Compound  Space group  System  Method  Remark  Result  experiment
Hf2ZrC2N (10-10)  P-3m1  slab thickness = 5.6 Å  HSE06  -  WF 4.37 eV  -
intermetallic Zr3Fe2Rh  -  (110)-oriented film, ~9 Å thick ({110} of the parent cubic lattice)  HSE12  -  density of electronic states g(E) within roughly 0.2 eV on either side of the Fermi level 0.319 states/eV per atom; electron spin polarization in an energy window around EF 3.04 %; maximum site-projected spin moment 2.568 μB  -
Be2SiGePSbAs2  P1  -  r²SCAN  -  density 4.357 g/cc; average nearest-neighbor distance ⟨dNN⟩ 2.266 Å; length of lattice vector a 6.629 Å; lattice constant b 6.660 Å; c 7.693 Å; mean bond length at the Ge site for 4-fold coordination 2.471 Å  -
KNaHg2Br6 (potassium sodium mercury bromide)  R-3  (11-20) facet, slab thickness = 10.7 Å  r²SCAN  doubtful: the cells may differ in a second way, such as a distortion that only some of them made, so their differences needn't come from the stated change  surface formation energy 0.09 J/m²  -
AgBr3 (silver bromide)  R-3m  -  r2SCAN-L  -  calculated minimum direct band gap 0.355 eV  -
FeCu4Se3S  Cm  -  HSE06  -  calculated bandgap 0.00 eV  -
Sr2LaMn2O7  I4mm  neutral O vacancy (site 2 of 5), 48-atom cell  PBEsol  -  density of electronic states g(E) within roughly 0.4 eV on either side of the Fermi level 0.163 states/eV per atom; electron spin polarization in an energy window around EF 30.92 %; cell spin magnetic moment 29.5 μB; maximum site-projected spin moment 3.214 μB  -
α-nickel molybdate  -  -  HSE06  -  calculated maximum gap around the Fermi energy 3.975 eV; calculated HOMO-LUMO gap 3.975 eV; maximum site-projected spin moment 1.717 μB  band gap = 2.2 eV, ordered moment = 1.62 μB (for Ni, 1.5 K, neutron powder diffraction)
LaCu7O12 (lanthanum copper oxide)  Im-3  neutral Cu vacancy defect (6-fold site), cell size N_atoms = 40  r²SCAN  -  density of electronic states g(E) within roughly 0.4 eV on either side of the Fermi level 0.406 states/eV per atom  -
SrB6  Pm-3m  Na substituting for Sr, 1 in 8  AM05  -  calculated HOMO-LUMO gap 0.000 eV  -
LiCu2TaSe3S  Cm  -  PBEsol  -  V/N 23.7 Å3/atom  -
TaFe2Pb3O9  P-3m1  neutral Fe vacancy, 30-atom cell  PBEsol+DMFT  -  largest lasting magnetic moment of any d shell in the paramagnetic regime 4.503 μB; highest instantaneous on-site magnetic moment of the d electrons 4.555 μB  -